Simulation summary

In the lab, NiAl (Pm-3m) shows a C44 of 116 GPa and a Poisson's ratio of 0.313 (298 K). When B2 NiAl is calculated with DFT-PBE, the elastic constant C44 is 118.0 GPa, the Poisson's ratio (Hill average) is 0.304, the longitudinal speed of sound in a polycrystal is 6.601 km/s, the transverse speed of sound in a polycrystal is 3.503 km/s and the elastic Debye temperature is 507.8 K.
We ran HSE06@PBE on a free-standing 2D crystal of GeAsSe and found that its theoretical smallest direct gap is 2.719 eV.
We ran HSE06+D3(BJ) on tetragonal InAlSb2 in P-4m2, no. 115 and found that its theoretical smallest direct gap is 1.606 eV.
We ran DFT-PBE on monoclinic PbSi3CGe3 in Cm, no. 8 and found that its theoretical band gap is 0.00 eV.
We ran PBE+D3(BJ) on NaS in Pm-3m (remark: doubtful: it includes the strain energy of another functional's geometry) and found that its energy relative to the P63/mmc structure is 336.9 meV/atom.
We ran DFT (LDA) on tetragonal FeNi3GaAl3 in P4mm, no. 99 and found that its volume is 11.4 Å³/atom.
We ran r²SCAN+rVV10 on tetragonal P2Pd in I4/mmm, no. 139 (remark: without LO-TO splitting) and found that its highest zone-center phonon is 220 cm-1.
We ran PBE+D3(BJ) on monoclinic W2Re2S4TeSe3 in Pm, no. 6 (external pressure of 1 GPa) and found that its volume is 18.6 Å³/atom.
We ran DFT (LDA) on trigonal LiSbO2 in P3m1, no. 156 (external pressure of 4 GPa) (remark: doubtful: the gap is so narrow that the bands may be inverted) and found that its electron effective mass is 0.73 m_e.
We ran DFT-PBE on orthorhombic GeSc2Se2Te2 in Imm2, no. 44 (external pressure of 1 GPa) (remark: doubtful: the gap is so narrow that the bands may be crossed or inverted) and found that its theoretical smallest direct gap is 0.458 eV.
When tetragonal SnSi2 in I41/amd, no. 141 is calculated with DFT (r2SCAN), the volume is 19.9 Å³/atom.
When CaZrO2F2 in R3m is calculated with DFT-PBEsol (remark: doubtful), the hole mass (harmonic mean over directions) is 5.557 m_e.